Within r²SCAN, a sheet of gamma-GaSe (R3m) (3 layers) is found to have a theoretical direct gap E_g,dir of 1.719 eV. Experiment gives GaSe (R3m) a band gap of 2.3 eV (film, doped, 3 layers, 77 K, Scanning tunnelling spectroscopy). Within LDA, PdCoIr2Si8 (Cmmm) is found to have a near-Fermi-level density of states (DOS, window half-width ≈ 0.4 eV) of 0.273 states/eV per atom and an energy relative to the composition-weighted average of PdCo3Si8 and PdIr3Si8 in their Cmmm forms of 9.351 meV per atom. Within PBEsol, SnGeSi2O8 (Pm) is found to have an orientationally averaged effective hole mass (harmonic average) of 1.371 m₀, a G_VRH of 142.8 GPa, a Hill-averaged Young's modulus of 358.9 GPa, a highest Γ-point phonon frequency of the simulation cell of 874.8 cm^-1, an energy relative to the composition-weighted average of SnSiO4 and GeSiO4 in their Pmn21 forms of 16.33 meV per atom and a Poisson's ratio from the Hill-averaged bulk and shear moduli of 0.257. The (010) surface plane of Ga3Sb2P (Imm2) (18.7 Å film) was studied in PBE (remark: doubtful: it includes the strain energy of another functional's geometry), where its surface energy per unit area equals 0.46 J/m2. Within PBE, CsRbScTlCl6 (F-43m) (remark: doubtful: it includes the strain energy of another functional's geometry) is found to have a formation energy per atom of -1.89 eV per atom. Neutral F at an interstitial site in ordered HfS0.5Se0.5Te (P3m1) (24-atom cell, from the pure elements) was studied in PBE+D3(BJ), where its defect formation enthalpy ΔH_f equals -2.69 eV. The (100) surface plane of ordered GaAs0.4Sb0.6 (Imm2) (4.2 Å film) was studied in HSEsol, where its IP equals 5.45 eV. Within PBE, BaNiF4 (Cmc21) is found to have a largest single-site spin moment (m_max) of 1.760 μB. In the lab, it shows an ordered moment of 1.96 μB (orthorhombic, for Ni, 4.2 K). Within MACE-MPA-0 (machine-learned potential), ordered LiSn0.5Ge0.5NO (Pc) is found to have a G_VRH of 44.94 GPa, a Hill-averaged Young's modulus of 111.6 GPa, a highest Γ-point phonon frequency of the simulation cell of 706.7 cm^-1, an energy relative to the composition-weighted average of LiSnNO and LiGeNO in their Pca21 forms of 2.389 meV per atom, a Poisson's ratio from the Hill-averaged bulk and shear moduli of 0.241 and a polycrystalline longitudinal elastic wave velocity v_l of 5.472 km s⁻¹. Within HSE06@PBE, a 2D slab of ordered In0.75Ga0.25Te0.25Se0.75 (Cm) (1 layer) is found to have a theoretical band-gap energy of 1.99 eV. Within PBE, Rb4MoSe3S (R3m) is found to have a formation energy per atom of -0.83 eV per atom. W incorporated on the Ta sublattice in HfTaC2 (R-3m) (14.3% W) was studied in optB88-vdW, where its near-Fermi-level density of states (DOS, window half-width ≈ 0.4 eV) equals 0.286 states/eV per atom. NaLiHg (P-6m2) was studied in PBE, where its near-Fermi-level density of states (DOS, window half-width ≈ 0.4 eV) equals 0.494 states/eV per atom. Within WC, the (100) surface plane of CoNiSi4 (C2/m) (12.3 Å film) (remark: doubtful: it includes the strain energy of another functional's geometry) is found to have a surface energy per unit area of 1.50 J/m2. Within PBEsol, the (111) surface of Pt3Hg (Pm-3m) (9.2 Å film) is found to have an electron work function of 5.28 eV. The (010) surface of ScCu2InO4 (C2/m) (6.5 Å film) was studied in HSEsol, where its theoretical band-gap energy equals 2.09 eV. A neutral As vacancy defect in ThCr2Si2-type BaZn2As2 (25-atom cell) was studied in PBEsol (remark: doubtful), where its near-Fermi-level density of states (DOS, window half-width ≈ 0.4 eV) equals 0.162 states/eV per atom. ordered MgSn0.5Si0.5O3 (R3) was studied in PBE, where its theoretical widest gap in the density of states around E_F equals 3.427 eV and its theoretical E_gap (HOMO-LUMO) equals 3.427 eV. A neutral Rb vacancy defect in RbAuSe (Cmcm) (under +1.5% of biaxial strain in the (001) plane, 24-atom cell, from the pure elements) was studied in LDA (remark: doubtful: it includes the strain energy of another functional's geometry), where its defect formation enthalpy ΔH_f equals 3.57 eV. Within PW91, ordered InP0.25As0.75 (Pmm2) (remark: doubtful: it includes the strain energy of another functional's geometry) is found to have a formation energy per atom of -0.23 eV per atom. Within PBEsol, S substituting for C in Mo3CP2 (R32) (1 in 4) is found to have a substitution energy of -1.62 eV. Within PBE, the (100) surface plane of ordered Hf0.5Ti0.5O2 (C2/m) (5.0 Å film) (remark: doubtful: it includes the strain energy of another functional's geometry) is found to have a surface energy per unit area of 0.95 J/m2. A 2D slab of Bi4Sb2Te9 (C2/m) (2 layers) was studied in PBE+D3(BJ), where its electron affinity equals 4.38 eV. Vanadium incorporated on the Ti sublattice (site 2 of 2) in ZrTi2H3 (Pm) (1 in 8) was studied in PBE, where its substitution energy equals 0.60 eV. ScNbGa2 (P4/mmm) was studied in PW91, where its near-Fermi-level density of states (DOS, window half-width ≈ 0.2 eV) equals 0.672 states/eV per atom and its average electron speed at the Fermi level equals 2.986 10⁵ m/s. Within r2SCAN+D4, the (101) surface plane of TeO2 (P43212) (8.1 Å film) is found to have a theoretical direct gap E_g,dir of 2.659 eV. Experiment gives bulk TeO2 (alpha-TeO2 (paratellurite), P41212) a smallest direct gap of 3.79 eV (powder, diffuse reflectance spectroscopy). A 2D slab of BiNbC2 (R3m) (4 layers) was studied in r2SCAN+rVV10 (remark: doubtful), where its electron work function equals 5.86 eV. A neutral Zn vacancy defect (next to 3 S and 1 Se) in ordered ZnS0.8Se0.2 (I-4) (30-atom cell) was studied in WC (remark: doubtful: the moment doesn't fit the electron count, so bands are partly filled on this k-mesh), where its total spin magnetic moment of the cell equals 0.933 μB and its largest single-site spin moment (m_max) equals 0.118 μB. The (001) surface plane of FeRu (Fd-3m) (5.5 Å film) was studied in PBEsol (remark: not the ground state), where its near-Fermi-level density of states (DOS, window half-width ≈ 0.2 eV) equals 1.650 states/eV per atom, its spin polarisation near the Fermi level equals -6.12 % and its largest single-site spin moment (m_max) equals 2.499 μB. A (11-20) surface slab of PdAu (about 8 Å thick) was studied in PBEsol, where its electron work function equals 5.19 eV. V2Pt5NiSi8 (Pm) was studied in SevenNet-l3i5 (machine-learned potential), where its bulk modulus B equals 179 GPa. Within PBE, the (010) surface of PdSe2 (Pa-3) (6.3 Å film) is found to have a nearest-neighbor distance averaged over all atoms of 2.488 Å, a height difference between the highest and lowest nuclei in the film of 4.822 Å and a min. internuclear distance of 2.456 Å.